- AgZn5 (space group P-62m): DFT-PBEsol (remark: doubtful) elastic constant C12 57.80 GPa
- UCoSb (space group F-43m): BEEF-vdW (remark: doubtful) elastic constant C12 47.26 GPa, elastic constant C44 29.09 GPa, maximum site-projected spin moment 2.273 Bohr magnetons, Voigt-Reuss-Hill Poisson ratio ν_VRH 0.308, vL (polycrystal) 3.838 km/s, transverse sound velocity vt of the polycrystalline aggregate 2.021 km/s
- PuSe (space group Pm-3m): BLYP elastic constant C12 34.78 GPa, elastic constant C44 19.39 GPa, maximum site-projected spin moment 5.684 Bohr magnetons, Voigt-Reuss-Hill Poisson ratio ν_VRH 0.314, vL (polycrystal) 2.920 km/s, transverse sound velocity vt of the polycrystalline aggregate 1.519 km/s
- Cr2SnC (space group R3m): DFT-r2SCAN elastic constant C12 68.77 GPa, elastic constant C13 28.08 GPa, elastic constant C33 203.5 GPa, elastic constant C44 51.52 GPa, maximum site-projected spin moment 2.422 Bohr magnetons, Voigt-Reuss-Hill Poisson ratio ν_VRH 0.218
- Heusler FeCo2In: DFT-PBEsol elastic constant C12 159.7 GPa, elastic constant C44 101.6 GPa, maximum site-projected spin moment 2.840 Bohr magnetons, Voigt-Reuss-Hill Poisson ratio ν_VRH 0.334, vL (polycrystal) 5.440 km/s, transverse sound velocity vt of the polycrystalline aggregate 2.717 km/s
- MoFeIrGe (space group F-43m): DFT-r2SCAN (remark: not the ground state) elastic constant C12 190.2 GPa, elastic constant C44 92.93 GPa, maximum site-projected spin moment 2.965 Bohr magnetons, Voigt-Reuss-Hill Poisson ratio ν_VRH 0.343, vL (polycrystal) 5.278 km/s, transverse sound velocity vt of the polycrystalline aggregate 2.579 km/s
- CaWSe4 (space group I4_1/a): DFT-PBEsol elastic constant C12 35.53 GPa, elastic constant C13 33.31 GPa, elastic constant C33 42.55 GPa, elastic constant C44 4.11 GPa, Voigt-Reuss-Hill Poisson ratio ν_VRH 0.410, vL (polycrystal) 3.037 km/s
- VCd3 (space group Pm-3m): DFT-PBEsol elastic constant C12 58.37 GPa, elastic constant C44 51.32 GPa, maximum site-projected spin moment 2.304 Bohr magnetons, Voigt-Reuss-Hill Poisson ratio ν_VRH 0.332, vL (polycrystal) 3.327 km/s, transverse sound velocity vt of the polycrystalline aggregate 1.670 km/s
- Hf4Ta4TeSe3 (space group I4mm): r²SCAN+D3(BJ) (remark: doubtful) elastic constant C12 31.06 GPa
- CrCo2Sn (space group Fm-3m): DFT-PBEsol elastic constant C12 169.9 GPa, elastic constant C44 121.8 GPa, maximum site-projected spin moment 2.216 Bohr magnetons, Voigt-Reuss-Hill Poisson ratio ν_VRH 0.320, vL (polycrystal) 5.763 km/s, transverse sound velocity vt of the polycrystalline aggregate 2.967 km/s
- RuCoCuAl (space group P4mm): DFT-r2SCAN elastic constant C12 181.3 GPa, elastic constant C13 166.2 GPa, elastic constant C33 252.6 GPa, elastic constant C44 146.0 GPa, maximum site-projected spin moment 1.405 Bohr magnetons, Voigt-Reuss-Hill Poisson ratio ν_VRH 0.316
- MnS (space group P6_3/mmc): DFT-PBEsol (remark: not the ground state) elastic constant C12 95.86 GPa, elastic constant C13 104.9 GPa, elastic constant C33 277.4 GPa, elastic constant C44 117.3 GPa, maximum site-projected spin moment 1.886 Bohr magnetons, Voigt-Reuss-Hill Poisson ratio ν_VRH 0.255 [measured: MnS (α, Fm-3m): ordered moment 5 μB (for Mn, low temperature, neutron diffraction)]
- MnAl2 (space group P4/mmm): DFT-PBEsol elastic constant C12 8.58 GPa, elastic constant C13 46.17 GPa, elastic constant C33 307.1 GPa, elastic constant C44 76.65 GPa, maximum site-projected spin moment 1.390 Bohr magnetons, Voigt-Reuss-Hill Poisson ratio ν_VRH 0.212
- CsCl-type UBi: DFT-PBEsol elastic constant C12 69.19 GPa, elastic constant C44 28.41 GPa, maximum site-projected spin moment 2.456 Bohr magnetons, Voigt-Reuss-Hill Poisson ratio ν_VRH 0.361, vL (polycrystal) 2.908 km/s, transverse sound velocity vt of the polycrystalline aggregate 1.356 km/s [measured: UBi (Fm-3m): ordered moment 3 μB (for U, neutron diffraction)]
- CrH3 (space group Pm-3m): DFT-r2SCAN elastic constant C12 40.57 GPa, elastic constant C44 108.7 GPa, maximum site-projected spin moment 2.878 Bohr magnetons, Voigt-Reuss-Hill Poisson ratio ν_VRH 0.161, vL (polycrystal) 8.481 km/s, transverse sound velocity vt of the polycrystalline aggregate 5.391 km/s
- PuIn3 (space group Pm-3m): DFT-PBEsol (remark: not the ground state) elastic constant C12 44.32 GPa, elastic constant C44 49.50 GPa, maximum site-projected spin moment 5.135 Bohr magnetons, Voigt-Reuss-Hill Poisson ratio ν_VRH 0.238, vL (polycrystal) 3.454 km/s, transverse sound velocity vt of the polycrystalline aggregate 2.024 km/s
- TaMnGa (space group I4mm): DFT-PBEsol elastic constant C12 102.7 GPa, elastic constant C13 186.2 GPa, elastic constant C33 236.6 GPa, elastic constant C44 78.78 GPa, maximum site-projected spin moment 0.576 Bohr magnetons, Voigt-Reuss-Hill Poisson ratio ν_VRH 0.369
- TiFeGa (space group I4mm): DFT-PBEsol elastic constant C12 118.5 GPa, elastic constant C13 137.6 GPa, elastic constant C33 226.1 GPa, elastic constant C44 82.38 GPa, maximum site-projected spin moment 1.140 Bohr magnetons, Voigt-Reuss-Hill Poisson ratio ν_VRH 0.311
- AlB2-type CrB2 (space group P6/mmm): DFT-r2SCAN elastic constant C12 134.2 GPa, elastic constant C13 98.07 GPa, elastic constant C33 393.0 GPa, elastic constant C44 169.6 GPa, maximum site-projected spin moment 2.079 Bohr magnetons, Voigt-Reuss-Hill Poisson ratio ν_VRH 0.184 [measured: C12 117.3 GPa (single crystal, 300 K, rectangular parallelepiped resonance), C13 119.7 GPa (single crystal, 300 K, rectangular parallelepiped resonance), C33 343.3 GPa (single crystal, 300 K, rectangular parallelepiped resonance), C44 143.1 GPa (single crystal, 300 K, rectangular parallelepiped resonance), ordered moment 0.5 μB (hexagonal C32 (AlB2-type), single crystal, for Cr, neutron scattering), Poisson's ratio 0.207 (300 K, Hill average of measured elastic constants)]
- MnCoZn2 (space group I4/mmm), at 3 GPa: DFT-PBEsol elastic constant C12 167.2 GPa, elastic constant C13 136.2 GPa, elastic constant C33 188.0 GPa, elastic constant C44 115.8 GPa, maximum site-projected spin moment 3.183 Bohr magnetons, Voigt-Reuss-Hill Poisson ratio ν_VRH 0.337
- CoNiSn (space group F-43m): DFT-PBEsol (remark: not the ground state) elastic constant C12 119.3 GPa, elastic constant C44 26.83 GPa, maximum site-projected spin moment 1.287 Bohr magnetons, Voigt-Reuss-Hill Poisson ratio ν_VRH 0.409, vL (polycrystal) 4.481 km/s, transverse sound velocity vt of the polycrystalline aggregate 1.757 km/s
- InSbS2 (space group P4/mmm): DFT-PBEsol elastic constant C12 61.55 GPa, elastic constant C44 7.98 GPa, vL (polycrystal) 4.059 km/s
- Au (space group I4/mmm): DFT-r2SCAN (remark: doubtful) elastic constant C12 144.2 GPa, elastic constant C33 215.9 GPa
- Rh2CoGe (space group I4/mmm): DFT-PBEsol elastic constant C12 179.3 GPa, elastic constant C13 207.4 GPa, elastic constant C33 314.6 GPa, elastic constant C44 120.2 GPa, maximum site-projected spin moment 1.648 Bohr magnetons, Voigt-Reuss-Hill Poisson ratio ν_VRH 0.336